DFT results

According to PBEsol+D3(BJ), PF3 (Ama2) (at 1.5 GPa) has a cell volume per atom of 13.2 Å³/atom.
According to r²SCAN, Sr2InO3Cl (P4/nmm, no. 129) has a cell volume per atom of 17.4 Å³/atom.
According to PET-OMat-S (machine-learned potential), Si5Ge3Sn2 (R3m, no. 160) (at p = 4 GPa) has a cell volume per atom of 22.9 Å³/atom.
According to BEEF-vdW, K3Tl2InI6 (Cm, no. 8) has a cell volume per atom of 47.9 Å³/atom.
At the LAK level, CaZr2Ir2 (I4/mmm) (+3% biaxial strain in the (001) plane) shows a cell volume per atom of 23.7 Å³/atom.
At the r²SCAN level, YAgS2 (P-421m, no. 113) shows a cell volume per atom of 21.9 Å³/atom.
At the GGA-PBEsol level, PdGeSi (I4mm, no. 107) shows a cell volume per atom of 15.5 Å³/atom.
At the DFT-LDA level, WMo2Cr (F-43m, no. 216) ((001) biaxial strain, ε = -2.25%) shows a cell volume per atom of 13.7 Å³/atom.
According to GGA-PBEsol, CuIrS2 (R-3m, no. 166) has a cell volume per atom of 18.1 Å³/atom.
According to r²SCAN, Pt3Al (Pm-3m) (-2.4% biaxial strain in the (001) plane) has a cell volume per atom of 14.4 Å³/atom.
At the r²SCAN+rVV10 level, Li2ReBr6 (R-3, no. 148) (remark: not the ground state) shows a cell volume per atom of 25.3 Å³/atom.
According to GGA-PBEsol, PbGe3 (I-42d, no. 122) has a cell volume per atom of 26.8 Å³/atom.
According to WC, Sr3ZnN2O (P4/mmm) has a cell volume per atom of 18.1 Å³/atom.
According to WC, Al6P5As (P-4m2, no. 115) has a cell volume per atom of 20.9 Å³/atom.
According to HSE, In3Al2AsSb4 (R3m) has a cell volume per atom of 31.3 Å³/atom.
According to r²SCAN, Y4Te3Se3S (C2, no. 5) has a cell volume per atom of 29.6 Å³/atom.
At the HISS+SOC level, Ga5Al2SbAs6 (R3m, no. 160) shows a cell volume per atom of 23.3 Å³/atom.
At the r²SCAN level, Sb2Al2PAs3 (R3m, no. 160) shows a cell volume per atom of 27.6 Å³/atom.
At the GGA-PBEsol level, NbNiSn (F-43m, no. 216) (at p = 3 GPa) shows a cell volume per atom of 17.1 Å³/atom.
According to WC, TaNbC2 (P-6, no. 174) has a cell volume per atom of 12.0 Å³/atom.
At the r²SCAN+D3(BJ)-ATM+SOC level, MgZnHg4Se4Te2 (Cm) (at 8 GPa) shows a cell volume per atom of 24.2 Å³/atom.
At the r²SCAN-L level, Hf2Nb2CN3 (P4/mmm, no. 123) shows a cell volume per atom of 11.3 Å³/atom.
According to r²SCAN+rVV10, Zr3SSeTe4 (P3m1, no. 156) ((0001) biaxial strain, ε = -2%) has a cell volume per atom of 27.9 Å³/atom.
According to GGA-PBEsol, LiCaAs (P63/mmc) has a cell volume per atom of 20.1 Å³/atom.
According to r²SCAN+SOC, W2Ru3Cu3 (Amm2, no. 38) has a cell volume per atom of 13.4 Å³/atom.
At the GGA-PBEsol level, D022 VNi3 ((001) biaxial strain, ε = -0.75%) shows a cell volume per atom of 10.7 Å³/atom. Experiment gives unstrained VNi3 (I4/mmm) a volume of 11.14 Å³/atom (diffraction).
According to DFT-LDA, ZnSnF6 (P312, no. 149) has a cell volume per atom of 11.9 Å³/atom. Experimentally, ZnSnF6 (R-3) has a volume of 13.55 Å³/atom (diffraction).
According to SG4, AgAlCl4 (I-4) has a cell volume per atom of 31.1 Å³/atom.
According to PET-MAD-S 1.6 (machine-learned potential), SrMg2AsP (P3m1, no. 156) ((3,3) superlattice) has a cell volume per atom of 24.1 Å³/atom.
According to r²SCAN-L, Ag3Bi (Pmmn) has a cell volume per atom of 21.1 Å³/atom.
According to r²SCAN+SOC, Ag2CuVTe4 (P-42m, no. 111) has a cell volume per atom of 30.2 Å³/atom.
At the HSE level, MnIrPtAu (Pmmm) (remark: not the ground state) shows a cell volume per atom of 15.3 Å³/atom.